Calculated properties

Q: What does DFT-r2SCAN give for GaCuZr in P6_3/mmc?
A: The modulus of rigidity is 74 GPa and the Young's modulus is 187 GPa.

Task: estimate the DFT-r2SCAN result for Mn2Pd6B in P4/mmm.
Answer: net magnetic moment μ 1.0 μB/atom

Task: estimate the DFT-r2SCAN result for Sc3V2Si3 in P63/mcm.
Answer: calculated band gap 0.0 eV

Task: estimate the DFT-r2SCAN result for a (210)-oriented SnAu2Sc2 surface in P4/mbm.
Answer: E_surf 1.2 J/m^2

Task: estimate the DFT-r2SCAN result for a neutral N vacancy in EuInN in Cmcm.
Answer: vacancy-induced change in total magnetic moment 1 Bohr magnetons

Task: estimate the DFT-r2SCAN result for In4Pd2LaCa in Amm2.
Answer: modulus of rigidity 30 GPa and Young's modulus 78 GPa

Task: estimate the DFT-HSE06 result for SrLi2SiS4 in I-42m.
Answer: calculated minimum direct energy gap 3.77 eV, calculated band gap including spin-orbit coupling 3.77 eV, D_calc 2.62 g/cm3 and formation energy with respect to competing phases -22 meV/atom
As measured, it has a band gap of 3.94 eV (powder, 295 K, diffuse reflectance), a band gap of 3.94 eV (tetragonal) and a density of 2.661 g/cm³ (tetragonal, X-ray density).

Task: estimate the PET-MAD, on structures that it relaxed and DFT didn't result for a (103)-oriented Pd2DyP2 surface in I4/mmm (remark: on (103), nearest to Dy and P).
Answer: CH4 dissociation final-state energy EFS (adjacent fragments, ML potential energies and geometries) 1.14 eV

Task: estimate the r²SCAN+rVV10 result for NiCa2Ge2 in C2/m.
Answer: net magnetic moment μ 0.0 μB/atom

Task: estimate the DFT-HSE06 result for ZnMg2S3 in Cmc2_1.
Answer: calculated band gap 4.2 eV

Task: estimate the r²SCAN+rVV10 result for a (110)-oriented In2Ag2Te3S surface in C2.
Answer: E_surf 0.4 J/m^2

Task: estimate the r²SCAN+rVV10 result for P4O8 in C2/c.
Answer: net magnetic moment μ 0.0 μB/atom

Task: estimate the DFT-r2SCAN result for a (101)-oriented AlInAg2Se4 surface in I-4.
Answer: E_surf 0.3 J/m^2

Q: What does DFT-r2SCAN give for a (20-21)-oriented AlTaHfC surface in P-6m2?
A: The E_surf is 2.2 J/m^2.

Q: What does DFT-r2SCAN give for the (10-10) surface of Ac3Pt5 in P-62m?
A: The E_surf is 1.1 J/m^2.

Task: estimate the r²SCAN+rVV10 result for tetragonal WCaO4.
Answer: atomic volume 13 Å³ per atom
When it is measured, the volume is 13.02 Å³/atom (298 K, diffraction).